In2Au4MgLa [R-3m]
functional: r2SCAN
shear modulus μ: 25.8 GPa
Young's modulus: 70.2 GPa
Poisson ratio (ν): 0.36
volumetric mass density: 11.4 g/cc
bulk modulus B: 79.9 GPa
universal elastic anisotropy index: 1.5

Cu$_2$Au$_5$Ga [I4/mmm]
functional: r2SCAN
shear modulus μ: 25.5 GPa
Young's modulus: 72.3 GPa
Poisson ratio (ν): 0.42
volumetric mass density: 15.4 g/cc
bulk modulus B: 148 GPa
universal elastic anisotropy index: 1.0

AgSeF$_6$ [Fm$\bar{3}$m]
functional: r2SCAN
shear modulus μ: 13.0 GPa
Young's modulus: 35.9 GPa
Poisson ratio (ν): 0.38
volumetric mass density: 3.51 g/cc
bulk modulus B: 50.5 GPa
universal elastic anisotropy index: 10

BSe (boron monoselenide) [R$\bar{3}$m]
functional: r2SCAN+rVV10
shear modulus μ: 40.1 GPa
Young's modulus: 95.5 GPa
Poisson ratio (ν): 0.19
volumetric mass density: 4.59 g/cc
bulk modulus B: 30.7 GPa
universal elastic anisotropy index: 9.8

claudetite I (diarsenic trioxide)
functional: r2SCAN+rVV10
shear modulus μ: 15.5 GPa
Young's modulus: 37.8 GPa
Poisson ratio (ν): 0.22
volumetric mass density: 4.29 g/cc
bulk modulus B: 21.7 GPa
universal elastic anisotropy index: 1.3
lab value: density = 4020 kg/m³, or 4.02 g/cm³ (monoclinic (claudetite II)), bulk modulus = 21 GPa (synchrotron powder diffraction in helium to 30 GPa); As2O3 (amorphous): shear modulus = 4.5 GPa, Young's modulus = 11.9 GPa, Poisson's ratio = 0.32

Ca$_2$WMoO$_6$ [C2/m]
functional: r2SCAN+U
shear modulus μ: 60.3 GPa
Young's modulus: 162 GPa
Poisson ratio (ν): 0.34
volumetric mass density: 6.17 g/cc
bulk modulus B: 173 GPa
universal elastic anisotropy index: 2.4

Y$_3$ZnAl$_2$ [P4/mmm]
functional: r2SCAN
shear modulus μ: 42.6 GPa
Young's modulus: 105 GPa
Poisson ratio (ν): 0.23
volumetric mass density: 4.61 g/cc
bulk modulus B: 66.1 GPa
universal elastic anisotropy index: 1.7

AgZnGaS$_3$ [Cm]
functional: r2SCAN
shear modulus μ: 26.0 GPa
Young's modulus: 69.6 GPa
Poisson ratio (ν): 0.34
volumetric mass density: 4.50 g/cc
bulk modulus B: 71.1 GPa
universal elastic anisotropy index: 0.98

Sm$_3$InS$_6$ [Pnnm]
functional: r2SCAN
shear modulus μ: 40.6 GPa
Young's modulus: 105 GPa
Poisson ratio (ν): 0.29
volumetric mass density: 5.63 g/cc
bulk modulus B: 83.4 GPa
universal elastic anisotropy index: 0.08

Ti4FeRu5 [P4/mmm]
functional: r2SCAN
shear modulus μ: 115 GPa
Young's modulus: 296 GPa
Poisson ratio (ν): 0.28
volumetric mass density: 8.80 g/cc
bulk modulus B: 229 GPa
universal elastic anisotropy index: 0.21

Y$_2$RhPt [Amm2]
functional: r2SCAN
shear modulus μ: 32.7 GPa
Young's modulus: 88.9 GPa
Poisson ratio (ν): 0.36
volumetric mass density: 9.14 g/cc
bulk modulus B: 105 GPa
universal elastic anisotropy index: 1.2

pseudo-orthorhombic CAS2
functional: r2SCAN
shear modulus μ: 44.6 GPa
Young's modulus: 112 GPa
Poisson ratio (ν): 0.26
volumetric mass density: 2.70 g/cc
bulk modulus B: 76.1 GPa
universal elastic anisotropy index: 0.27
lab value: density = 2.7 g/cm³ (svyatoslavite, monoclinic); CaAl2Si2O8 (Ca-feldspar, P-1): Young's modulus = 99 GPa, Poisson's ratio = 0.303; CaAl2Si2O8 (anorthite, P-1): shear modulus = 39.9 GPa (298 K, isotropic aggregate), bulk modulus = 80 GPa (single crystal, high-pressure X-ray diffraction)

Ti$_3$VRu$_2$ [P4/mmm]
functional: r2SCAN
shear modulus μ: 97.2 GPa
Young's modulus: 247 GPa
Poisson ratio (ν): 0.27
volumetric mass density: 7.38 g/cc
bulk modulus B: 177 GPa
universal elastic anisotropy index: 0.12

CoRhSb$_2$ [P$\bar{3}$m1]
functional: r2SCAN
shear modulus μ: 67.1 GPa
Young's modulus: 171 GPa
Poisson ratio (ν): 0.27
volumetric mass density: 9.40 g/cc
bulk modulus B: 126 GPa
universal elastic anisotropy index: 0.50

YMg$_3$Ga$_2$ [Immm]
functional: r2SCAN
shear modulus μ: 36.4 GPa
Young's modulus: 89.2 GPa
Poisson ratio (ν): 0.23
volumetric mass density: 3.84 g/cc
bulk modulus B: 53.9 GPa
universal elastic anisotropy index: 0.19

Sc$_3$Mg$_{12}$Zr [P4/mmm]
functional: r2SCAN
shear modulus μ: 27.2 GPa
Young's modulus: 68.7 GPa
Poisson ratio (ν): 0.26
volumetric mass density: 2.38 g/cc
bulk modulus B: 48.5 GPa
universal elastic anisotropy index: 7.2

NbNi$_2$Zn [P4/mmm]
functional: r2SCAN
shear modulus μ: 74.1 GPa
Young's modulus: 196 GPa
Poisson ratio (ν): 0.32
volumetric mass density: 8.94 g/cc
bulk modulus B: 187 GPa
universal elastic anisotropy index: 1.1

InNb4SiC2 [P-6m2]
functional: r2SCAN
shear modulus μ: 95.1 GPa
Young's modulus: 244 GPa
Poisson ratio (ν): 0.28
volumetric mass density: 7.51 g/cc
bulk modulus B: 186 GPa
universal elastic anisotropy index: 0.94

LuNi$_2$Ge$_2$ [I4/mmm]
functional: r2SCAN
shear modulus μ: 50.8 GPa
Young's modulus: 135 GPa
Poisson ratio (ν): 0.33
volumetric mass density: 9.43 g/cc
bulk modulus B: 134 GPa
universal elastic anisotropy index: 0.23

Sr$_2$IrAl [R3m]
functional: r2SCAN+rVV10
shear modulus μ: 9.9 GPa
Young's modulus: 26.9 GPa
Poisson ratio (ν): 0.36
volumetric mass density: 5.02 g/cc
bulk modulus B: 27.1 GPa
universal elastic anisotropy index: 3.3

CsPaSe$_3$ [Pm$\bar{3}$m]
functional: r2SCAN+rVV10
shear modulus μ: 30.5 GPa
Young's modulus: 78.0 GPa
Poisson ratio (ν): 0.28
volumetric mass density: 6.01 g/cc
bulk modulus B: 59.2 GPa
universal elastic anisotropy index: 1.7

Pd$_2$Zn$_3$Si [Fd$\bar{3}$m]
functional: r2SCAN
shear modulus μ: 46.8 GPa
Young's modulus: 126 GPa
Poisson ratio (ν): 0.35
volumetric mass density: 8.27 g/cc
bulk modulus B: 138 GPa
universal elastic anisotropy index: 0.06

Ba$_8$IrPt$_3$ [R$\bar{3}$m]
functional: r2SCAN+rVV10
shear modulus μ: 6.7 GPa
Young's modulus: 17.5 GPa
Poisson ratio (ν): 0.31
volumetric mass density: 5.94 g/cc
bulk modulus B: 12.9 GPa
universal elastic anisotropy index: 2.1

La$_2$Mg$_4$RhIr [Amm2]
functional: r2SCAN
shear modulus μ: 19.0 GPa
Young's modulus: 51.8 GPa
Poisson ratio (ν): 0.36
volumetric mass density: 6.06 g/cc
bulk modulus B: 61.7 GPa
universal elastic anisotropy index: 5.4

Mg2PdAu [P4/mmm]
functional: r2SCAN
shear modulus μ: 32.9 GPa
Young's modulus: 88.9 GPa
Poisson ratio (ν): 0.35
volumetric mass density: 8.81 g/cc
bulk modulus B: 98.4 GPa
universal elastic anisotropy index: 3.6

LiSGaF (LiSrGaF$_6$)
functional: r2SCAN
shear modulus μ: 28.8 GPa
Young's modulus: 74.9 GPa
Poisson ratio (ν): 0.30
volumetric mass density: 3.89 g/cc
bulk modulus B: 62.8 GPa
universal elastic anisotropy index: 1.7

GdAu$_2$Si$_2$ [I4/mmm]
functional: r2SCAN
shear modulus μ: 52.5 GPa
Young's modulus: 138 GPa
Poisson ratio (ν): 0.32
volumetric mass density: 10.9 g/cc
bulk modulus B: 124 GPa
universal elastic anisotropy index: 0.55

TiZnInGa [Pmmm]
functional: r2SCAN
shear modulus μ: 62.9 GPa
Young's modulus: 157 GPa
Poisson ratio (ν): 0.25
volumetric mass density: 7.40 g/cc
bulk modulus B: 104 GPa
universal elastic anisotropy index: 0.02

Ca$_5$Y$_3$Se$_8$ [R$\bar{3}$m]
functional: r2SCAN+rVV10
shear modulus μ: 42.5 GPa
Young's modulus: 105 GPa
Poisson ratio (ν): 0.23
volumetric mass density: 4.62 g/cc
bulk modulus B: 65.1 GPa
universal elastic anisotropy index: 0.93

LaAu$_6$Zn$_6$ [Immm]
functional: r2SCAN
shear modulus μ: 19.2 GPa
Young's modulus: 54.4 GPa
Poisson ratio (ν): 0.42
volumetric mass density: 12.7 g/cc
bulk modulus B: 107 GPa
universal elastic anisotropy index: 3.7

InCrO3 [Pnma]
functional: r2SCAN+U
shear modulus μ: 98.7 GPa
Young's modulus: 257 GPa
Poisson ratio (ν): 0.30
volumetric mass density: 6.78 g/cc
bulk modulus B: 210 GPa
universal elastic anisotropy index: 0.11

Hf$_2$RhAl$_3$ [P6$_3$/mmc]
functional: r2SCAN
shear modulus μ: 95.1 GPa
Young's modulus: 236 GPa
Poisson ratio (ν): 0.24
volumetric mass density: 8.98 g/cc
bulk modulus B: 150 GPa
universal elastic anisotropy index: 0.06